r2SCAN+U and HSE06 predicts that Rb2LiVCl6 (C2/m) has a high-frequency dielectric constant ε∞ of 2.90, an ionic contribution to the dielectric constant of 5.59, a refraction index of 1.70, a linear birefringence of 0.011, a reflectance R (hν < Eg) of 0.068 and an electronic polarizability volume of 23.3 Å³ per formula unit. r2SCAN meta-GGA gives monoclinic AuPO₄ (gold(III) phosphate) (C2/c, no. 15) a high-frequency dielectric constant ε∞ of 3.87, an ionic contribution to the dielectric constant of 1.89, a refraction index of 1.97, a linear birefringence of 0.273, a reflectance R (hν < Eg) of 0.106 and an electronic polarizability volume of 9.92 Å³ per formula unit. When VO2 (P21/c) is measured, the electronic permittivity is 9.7 and the refractive index is 2.76 (at 3400 nm). r2SCAN+U and HSE06 predicts that triclinic VO₂ (vanadium(IV) oxide) (P-1, no. 2) has a high-frequency dielectric constant ε∞ of 5.00, an ionic contribution to the dielectric constant of 6.33, a refraction index of 2.24, a linear birefringence of 0.297, a reflectance R (hν < Eg) of 0.146 and an electronic polarizability volume of 4.81 Å³ per formula unit. HSE06 hybrid DFT gives cubic HoHO (holmium hydride oxide) (F-43m, no. 216) a high-frequency dielectric constant ε∞ of 4.23, a refraction index of 2.06, a linear birefringence of 0.000, a reflectance R (hν < Eg) of 0.119 and an electronic polarizability volume of 4.43 Å³ per formula unit. HSE06 hybrid DFT gives FeTi(PO4)2 (P21/m) a high-frequency dielectric constant ε∞ of 3.39, a refraction index of 1.84, a linear birefringence of 0.012, a reflectance R (hν < Eg) of 0.088 and an electronic polarizability volume of 15.1 Å³ per formula unit. HSE06 hybrid DFT gives orthorhombic O₈RhSr₄Ta (Cmmm, no. 65) a high-frequency dielectric constant ε∞ of 4.25, a refraction index of 2.06, a linear birefringence of 0.024, a reflectance R (hν < Eg) of 0.120 and an electronic polarizability volume of 24.5 Å³ per formula unit. r2SCAN+U and HSE06 predicts that trigonal MnO₆PdTe (P-31c, no. 163) has a high-frequency dielectric constant ε∞ of 5.51, an ionic contribution to the dielectric constant of 6.27, a refraction index of 2.35, a linear birefringence of 0.420, a reflectance R (hν < Eg) of 0.162 and an electronic polarizability volume of 15.0 Å³ per formula unit. r2SCAN and r2SCAN+rVV10 gives orthorhombic BiHO₆Se₂ (Cmc2₁, no. 36) a high-frequency dielectric constant ε∞ of 3.33, an ionic contribution to the dielectric constant of 9.17, a refraction index of 1.82, a linear birefringence of 0.251, a reflectance R (hν < Eg) of 0.085 and an electronic polarizability volume of 17.1 Å³ per formula unit. Measurements on BiFeO3 (R3c) find a size of the birefringence of 0.34 (at 550 nm, optically negative, 297 K, retardation measured on an oblique cut). Measurements on BiFeO3 (R3c) find a refractive index of 2.6 (film, at 635 nm, transmission). HSE06 hybrid DFT gives rhombohedral BiFeO3 (R3c) a high-frequency dielectric constant ε∞ of 6.31, a refraction index of 2.51, a linear birefringence of 0.123, a reflectance R (hν < Eg) of 0.185 and an electronic polarizability volume of 9.56 Å³ per formula unit. r2SCAN and PBEsol gives rhombohedral GdLiSe₂ (R-3m, no. 166) a high-frequency dielectric constant ε∞ of 7.36, an ionic contribution to the dielectric constant of 13.5, a refraction index of 2.71, a linear birefringence of 0.295, a reflectance R (hν < Eg) of 0.213 and an electronic polarizability volume of 15.4 Å³ per formula unit. HSE06 hybrid DFT predicts that rhombohedral AsCuGeS (R3m, no. 160) has a high-frequency dielectric constant ε∞ of 11.2, a refraction index of 3.34, a linear birefringence of 0.039, a reflectance R (hν < Eg) of 0.291 and an electronic polarizability volume of 14.8 Å³ per formula unit. HSE06 hybrid DFT gives MgMnVF6 (P42nm) a high-frequency dielectric constant ε∞ of 2.20, a refraction index of 1.48, a linear birefringence of 0.027, a reflectance R (hν < Eg) of 0.038 and an electronic polarizability volume of 7.48 Å³ per formula unit. r2SCAN+U and HSE06 predicts that orthorhombic Co₂MgMn₂O₈ (Imm2, no. 44) has a high-frequency dielectric constant ε∞ of 5.31, an ionic contribution to the dielectric constant of 4.90, a refraction index of 2.30, a linear birefringence of 0.172, a reflectance R (hν < Eg) of 0.156 and an electronic polarizability volume of 18.6 Å³ per formula unit. HSE06 hybrid DFT gives AlSiSe (R-3m) a high-frequency dielectric constant ε∞ of 6.90, a refraction index of 2.63, a linear birefringence of 0.363, a reflectance R (hν < Eg) of 0.201 and an electronic polarizability volume of 11.1 Å³ per formula unit. HSE06 hybrid DFT gives monoclinic Au₂InNiO₆ (C2/c, no. 15) a high-frequency dielectric constant ε∞ of 6.74, a refraction index of 2.60, a linear birefringence of 0.647, a reflectance R (hν < Eg) of 0.197 and an electronic polarizability volume of 18.6 Å³ per formula unit. HSE06 hybrid DFT gives orthorhombic ClCu₃O₈Se₂Y (Pmmn, no. 59) a high-frequency dielectric constant ε∞ of 3.72, a refraction index of 1.93, a linear birefringence of 0.073, a reflectance R (hν < Eg) of 0.100 and an electronic polarizability volume of 23.6 Å³ per formula unit.